Simulation summary

NaLiB2O4 (I-4, tetragonal) ([110] axis strained uniaxially by -3.6%) was studied in PBE, where its calculated band gap equals 6.8 eV.
Within PBE, gamma-TeO2 (P2_12_12_1, orthorhombic) is found to have a volume of 17 Å³/atom. As measured, it has a volume of 15.23 Å³/atom (diffraction).
CuAu-ordered GaAlN2 ([001] axis strained uniaxially by -3%) was studied in revTPSS, where its energy relative to the unstrained cell equals 4.796 meV/atom and its uniaxial stress, positive in tension equals -4.337 GPa.
Bi5AsSe3Te3 (P3m1) (+1% biaxial strain in the (0001) plane) was studied in SevenNet-0+D3(BJ) (machine-learned potential), where its energy relative to the unstrained cell equals 0.937 meV/atom and its mean in-plane stress, positive in tension equals 0.504 GPa.